First-principles data

## Ag3Pd3Sb2 (space group I-4m2)
revTPSS results
remark: doubtful: it includes the strain energy of another functional's geometry
formation energy per atom: -0.2 eV/atom

## Fe₅Mn₃ (space group Im3̄m)
MACE-MPA-0 (machine-learned potential) results
B0: 108 GPa

## Ge3Si3N8 (space group Imm2), +1% biaxial strain in the (001) plane
GLLB-SC results
hole eff. mass (directional harmonic avg.): 0.913 m_0

## Co₂AgCu₂ (space group R3̄m)
PW91 results
remark: doubtful: it includes the strain energy of another functional's geometry
formation energy per atom: 0.2 eV/atom

## hafnium ditelluride (space group P3̄m1), +2% biaxial strain in (0001), no Poisson relaxation
LDA results
theoretical E_gap: 0.0 eV

## AgFePO₄ (space group P2₁/c)
PBE+U results
formation energy per atom: -2.0 eV/atom

## PbHgSe₂ (space group P3m1)
HSE06@PBE results
theoretical E_gap: 1.0 eV

## In₂Ga₃As₅ (space group C2)
PBE+D3(BJ) results
remark: doubtful: it includes the strain energy of another functional's geometry
formation energy per atom: -0.2 eV/atom

## Li₂FeCoP₂ (space group P4̄m2)
PBE results
remark: doubtful: the average over energy may be far from the value at the Fermi level itself, and can even change the other way
DOS within ~0.2 eV of EF: 0.236 states/eV per atom

## silver aluminum sulfide (space group P3m1), +2% uniaxial deformation along [11̄00], cell otherwise fixed
PBE+D3(BJ) results
electron band mass: 0.19 m_0

## Mg5Cd2O7 (space group C2/m), -3% biaxial strain in the (001) plane
PET-OMat-S (machine-learned potential) results
total energy per atom referenced to zero strain: 17.89 meV/atom
half-trace of the in-plane stress tensor (compression negative): -9.151 GPa

## Rb₂PbCdCl₆ (space group P4/mmm), under an applied pressure of 1.5 GPa
PET-MAD-S 1.6 (machine-learned potential) results
mean atomic volume: 31 Å3/atom

## Al3PAsSb (space group Cm), +4.5% biaxial strain in the (001) plane
PBEsol results
lowest ω_opt(Γ) (< 0 if imaginary): 80.45 cm^-1

## TiVO₄ (space group P4̄2₁m)
PBEsol results
lattice parameter a: 4.561 Å
lattice parameter c: 5.771 Å
mass density: 4.503 g/cm³
mean nearest-neighbor separation: 1.898 Å
min. O–1NN distance: 1.873 Å
distance from oxygen to the furthest atom in its first coordination sphere: 1.985 Å

## W₂Mo₂SSe₇ (space group Pm)
LDA results
formation energy per atom: -0.7 eV/atom

## LaRu₂Si₂ (space group I4/mmm)
r2SCAN results
mean atomic volume: 18 Å3/atom

## In₃Ga₅Te₃Se₅ (space group P3m1), biaxially strained by +1.6% in the (112̄0) plane
PBE+D3(BJ) results
total energy per atom referenced to zero strain: 2.131 meV/atom
half-trace of the in-plane stress tensor (compression negative): 0.826 GPa

## hcp Mg (space group P63/mmc), -0.8% biaxial strain in the (11-20) plane
PET-OMAD-S (machine-learned potential) results
lowest ω_opt(Γ) (< 0 if imaginary): 128.3 cm^-1

## CsBa2PI2 (space group P-6m2), +3.38% shear strain between [0001] and [11-20]
MACE-MPA-0 (machine-learned potential) results
remark: without LO-TO splitting
ω_max(Γ): 207 cm^-1

## ZrMoS₄ (space group P2/m)
r2SCAN results
DOS within ~0.2 eV of EF: 0.612 states/eV per atom

## bismuth sulfide (space group R3̄)
r2SCAN results
mean atomic volume: 29 Å3/atom
lab value: Bi2S3 (Pnma): volume 25.36 Å³/atom (diffraction)

## BST50 (space group Amm2), using the BaSrZr₂O₆ cell parameters
PBE+U results
theoretical E_gap: 2.8 eV
lab value: Ba0.5Sr0.5TiO3 (alloy, Pm-3m): optical gap 3.05 eV (film, spin-coated at 5500 rpm on Si, annealed at 850 C, Tauc plot from reflectance)

## Ni2AuInBi (space group P3m1)
PBE results
remark: doubtful: it includes the strain energy of another functional's geometry
formation energy per atom: 0.0 eV/atom

## MgCdW₂O₈ (space group P2)
PBE results
electron band mass: 2.24 m_0